Computed values

compound & space group & case & method & remark & result & lab value \\
\hline
(331) Y₁₆Rh₁₅In surface & Fm3̄m, No. 225 & - & r2SCAN meta-GGA & - & surface energy γ 1.36 J/m2 & - \\
SrTcP & P4/nmm, No. 129 & - & r²SCAN+rVV10 & - & crystallographic density D_x 4.94 g/cm^3; energy above the lowest-energy combination of other phases 111 meV per atom; cohesive energy (E_coh) 4.82 eV/atom; DOS at E_F 0.71 per eV per atom & - \\
B20 CoGe & P213 & - & r²SCAN, with faces that a learned potential relaxed and DFT didn't & - & E_form of a 5 nm particle from MLFF-relaxed slabs not re-relaxed in DFT 0.141 eV/atom & - \\
Sr₇CaMn₄Fe₄O₂₄ & R3m, No. 160 & neutral V_O, O-rich & r²SCAN+U & - & E_form 0.34 eV & - \\
spinel Na₂WO₄ & - & - & r²SCAN+rVV10 & - & heat of formation -2.36 eV/atom & formation enthalpy -1545 kJ/mol (reaction calorimetry) \\
MnSI & Pmmn & (001) surface & r²SCAN+rVV10 & - & WF 5.61 eV & - \\
Co₃Ga₆Al₁₈F & P1, No. 1 & without spin polarization & r2SCAN meta-GGA & - & heat of formation -0.23 eV/atom & - \\
(170) Ca₃Pd₂Bi₃ surface & Cmcm, No. 63 & - & r²SCAN+rVV10 & - & WF 3.56 eV & - \\
Hf4NbN4 & I4/m & (001) surface & r2SCAN meta-GGA & - & ΔE_F* (r2SCAN) -2.347 eV & - \\
(001) stannite Cu₂CdSnS₄ surface & I4̄2m, No. 121 & - & r2SCAN meta-GGA & may be polar & surface energy γ 1.03 J/m2 & - \\
(112̄0) CuPt-ordered GaAlAs₂ surface & - & - & RPBE & on (11−20), C next to Al, H to As & E_ads(dissociated CH₄, adjacent fragments, RPBE) 0.89 eV & - \\
Y₉In₃O₂ & P3̄m1, No. 164 & - & r2SCAN meta-GGA & - & bulk modulus 72 GPa & - \\